Simulation summary

| formula | symmetry | case | theory | remark | result | measured |
|---|---|---|---|---|---|---|
| Ir4CuAl5 | P4/mmm | (110) surface, 6.3 Å film | HSE06 | - | mean density of states in a window of roughly ±0.2 eV centred on E_F 0.368 states/eV per atom | - |
| trigonal CdSb2O6 | P-31m, no. 162 | - | HSE06@PBE | - | theoretical maximum bandgap in the neighbourhood of the Fermi energy 3.319 eV; theoretical energy of the lowest unoccupied state relative to the highest occupied state 3.319 eV | band gap 3.48 eV (powder, diffuse reflectance) |
| MgZnS2 | I-42d | (110) surface, 9.8 Å film | BLYP | - | ionisation energy 5.91 eV | - |
| cubic BaZrO3 | Pm-3m | Rh substituting for Zr, 1 in 7 | HSE06 | - | lattice parameter a 4.162 Å; average bond length at the dopant site (6 nearest neighbors) 2.016 Å; relative change in mean atomic volume -2.235 % | - |
| monoclinic Sr4P2ClBr | P2/m, no. 10 | neutral vacancy on the P sublattice (site 1 of 2), 32-atom supercell | HSE06 | doubtful | net magnetic moment of the simulation cell (spin only) 0.500 μB; maximum site-projected spin moment 0.010 μB | - |
| monoclinic RbAgO2(1 0 0) surface | C2/c, no. 15 | film 6.5 angstroms in thickness | HISS | - | theoretical E_gap 3.65 eV | - |
| trigonal AlGeTe3 | P-31m, no. 162 | freestanding sheet, 2 layers thick | rVV10 | - | CBM depth below vacuum 4.53 eV | - |
| trigonal WMo2AlN4 | P3m1, no. 156 | neutral vacancy on the Mo sublattice (site 1 of 2), relative to the pure elements, supercell of 32 atoms | HSE06 | doubtful: it includes the strain energy of another functional's geometry | formation energy 0.60 eV | - |